DFT results

B82-Zr2Al in P6_3/mmc, No. 194 / DFT (r2SCAN) / bulk modulus B0: 107 GPa
Pt2CuH2 in I4/mmm, (001) surface / DFT (r2SCAN) (remark: on (001), nearest to Pt) / activation barrier Ea for dissociative adsorption of H2(g) calculated with the r2SCAN functional: 0.066 eV / r²SCAN transition state energy for dissociative chemisorption of H2: 0.07 eV / adsorption energy ΔE_ads of H2 dissociated into neighboring fragments, calculated with r2SCAN: -1.04 eV
Pb3(AsO4)2 in P21/c / DFT (r2SCAN) / magnetization M: 0.0 μB/atom
MgCdSi2As4 in I-4, No. 82, Va_{Cd}^0 defect / r2SCAN+rVV10 (remark: unsure) / vacancy-induced change in total magnetic moment: 0.00 μB
NbCoSn in F-43m / hybrid DFT (HSE06) / calculated direct gap Eg^dir: 1.69 eV / calculated fundamental gap including spin–orbit effects: 1.42 eV
Y5HfN6 in C2/m, No. 12, (131) facet / DFT (r2SCAN) / r2SCAN molecular adsorption energy of H2: -0.12 eV
Dy4HgSe2 in R-3m / r2SCAN+rVV10 (remark: 4f moments left out; the magnetic order is undecided) / maximum on-site magnetic moment: 0.15 μB / saturation magnetic polarisation Js: 0.05 T / magnitude of the spin polarisation P at the Fermi energy: 27 %
MgCd3Te4 in P-43m, No. 215 / r2SCAN+rVV10 / calculated Eg: 1.6 eV
PtAsS in Pbcn, No. 60, (100) facet / HSE06, as a correction to r2SCAN+rVV10 / HSE06 ionisation potential (IP): 6.17 eV / HSE06 electron affinity: 4.11 eV
LiTi5Te10 in P-1, No. 2, (01-1) facet, alternative termination / r2SCAN+rVV10 / surface energy σ: 0.2 J/m²
Rh2HfSn in I4/mmm, No. 139, (112) facet / the study of adsorption in HSE06+D4 (starting from r2SCAN's structures) / H adsorption energy (HSE06+D4): -0.63 eV / S adsorption energy (HSE06+D4): -1.94 eV / E_ads(H) − E_ads(S) (HSE06+D4): 1.31 eV
InSiO3 in P-31m / DFT (r2SCAN) / density: 4.75 g/cm3 / ΔE vs. competing phases: 74 meV per atom / crystal binding energy relative to isolated atoms: 5.49 eV per atom
Pr3Ni4Ga4 in Immm, No. 71 / DFT (r2SCAN) / formation energy: -0.5 eV per atom
Si4TeS3 in Pmn21 / r2SCAN+rVV10 / formation energy: 0.1 eV per atom
Ga2GeTe in I-42d, No. 122, (110) facet / DFT (r2SCAN) (remark: on (110), O next to Ga, H to Ge) / activation barrier Ea for dissociative adsorption of H2O(g) calculated with the r2SCAN functional: 0.07 eV / energy barrier for H2O dissociation from the molecularly adsorbed state (r²SCAN): 0.82 eV / r²SCAN transition state energy for dissociative chemisorption of H2O: 0.07 eV / adsorption energy ΔE_ads of H2O dissociated into neighboring fragments, calculated with r2SCAN: -1.00 eV
calcium magnesium nitride (CaMg2N2) in P-3m1, No. 164 / TASK / calculated Eg: 3.7 eV [measured: band gap = 3.2 eV (trigonal P-3m1, powder, 300 K, diffuse reflectance)]
MnCo4Ge6 in I-42m / DFT (r2SCAN) / vF (rms): 3.92 10⁵ m/s
Mn2Te3O8 in C2/c / hybrid DFT (HSE06) / calculated Eg: 3.9 eV
Mg2Co5B4 in Fmmm, No. 69, (130) facet / DFT (r2SCAN) / surface energy σ: 2.2 J/m²
Ga8SiO14 in Pmc2_1, No. 26, (100) facet, atoms: as cut / G0W0 from r2SCAN, with the vacuum from r2SCAN / ionization energy (G0W0): 8.02 eV / E_vac − E_CBM (G_0W_0): 2.99 eV
Tl6Si2O7 in P-3, No. 147 / DFT (r2SCAN) / r2SCAN high-frequency relative permittivity: 4.69
YAl in Cmcm, No. 63 / revTPSS / mean atomic volume: 24 Å3/atom
Th3Pd5-type Er3Si5 / DFT (r2SCAN) / density: 7.03 g/cm3 / ΔE vs. competing phases: 10 meV per atom / electronic DOS g(EF): 0.31 per eV per atom
shandite-type Pd3Pb2S2 / DFT (r2SCAN) / formation energy: -0.5 eV per atom